MoSSe (P-3m1), P-3m1 order with 25% unlike pairs
functional: LDA
remark: doubtful: it includes the strain energy of another functional's geometry
formation energy: -0.9 eV per atom

CuRu (R3̄m)
functional: r²SCAN
remark: doubtful: it includes the strain energy of another functional's geometry
formation energy: 0.3 eV per atom

AlPN₂, two-dimensional (2D) nanosheet
functional: HSE06
computed smallest direct gap: 3.295 eV

rutile ZnF₂ (P4₂/mnm), uniaxial strain ∥ [001]: +1.5%
functional: LDA
hole mass (harmonic mean over directions): 2.830 m_e
energy relative to the unstrained cell: 0.975 meV/atom
uniaxial stress, positive in tension: 1.843 GPa

NbYO₄ (Cmmm), at p = 7.5 GPa
functional: PBE0
computed smallest direct gap: 4.697 eV
experiment: NbYO4 (monoclinic fergusonite, C2/c) at ambient pressure: band gap = 4.56 eV (powder, 300 K, diffuse reflectance)

B2 AlIr (Pm3̄m)
functional: rSCAN
computed band gap: 0.0 eV

NbMo₂CN₂ (Pm), (001) plane strained biaxially by -1.2%
functional: PET-MAD-S 1.6 (machine-learned potential)
energy relative to the unstrained cell: 4.796 meV/atom
mean in-plane stress, positive in tension: -5.736 GPa

Cd₂Na₄CS₂ (P4/mmm)
functional: PBE
volume: 21 Å³ per atom

HfTi3O8 (P2)
functional: r²SCAN
computed smallest direct gap: 3.158 eV

CeGd₃O₄ (Amm2), at p = 5 GPa
functional: PBE
lattice constant a: 3.768 Å
lattice constant b: 7.545 Å
lattice constant c: 10.66 Å
density: 7.403 g/cm³
mean distance to the nearest neighbour: 2.300 Å
shortest distance from Ce to its first shell of neighbours: 2.287 Å

AlSe, two-dimensional (2D) nanosheet
functional: PBEsol
computed band gap: 2.0 eV

HfZrGe2O8 (I-4m2), -3% biaxial strain in the (001) plane
functional: PBE0@PBE
computed band gap: 7.0 eV